At the r2SCAN+D3(BJ) level, ZrSn2S6 (space group C2/m) (-2.25% biaxial strain in the (001) plane) shows an effective mass of electrons of 0.70 m₀.

As measured, Cu (Fm-3m) has a volume of 11.81 Å³/atom (diffraction). According to LDA, Cu (space group Fm-3m) has a volume of 10.9 Å^3/atom.

At the HSE level, a two-dimensional crystal of PdTaVS6 shows a calculated bandgap of 0.00 eV.

At the MACE-MPA-0 (machine-learned potential) level, Fe3Sn (space group Fm-3m) shows a G_Hill of 50.44 GPa, a Hill-averaged Young's modulus of 137.0 GPa, an elastic stiffness c11 of 190.9 GPa, an elastic stiffness c12 of 146.0 GPa, an elastic stiffness c44 of 85.89 GPa and a Poisson's ratio νH in the Hill approximation of 0.358.

According to GGA-PBE, Ir3Cu3Al2 (space group R-3m) has a N(E) within ~0.2 eV of EF of 0.664 states/eV per atom.

According to GGA-PBEsol, FeNi5 (space group P-3m1) has a N(E) within ~0.2 eV of EF of 1.977 states/eV per atom, an electron spin polarization in an energy window around EF of -45.68 % and a maximum atom-resolved spin moment of 0.684 μB.

At the LDA level, WGeO4 (space group P4/mmm) shows a N(E) within ~0.2 eV of EF of 0.501 states/eV per atom.

As measured, MgO (rocksalt, Fm-3m) has a highest zone-centre phonon of 396 cm⁻¹ (single crystal, 300 K, infrared spectroscopic ellipsometry). According to GGA-PBEsol, B4 MgO (remark: without LO-TO splitting) has a highest optical phonon frequency at Γ of 526 cm^-1.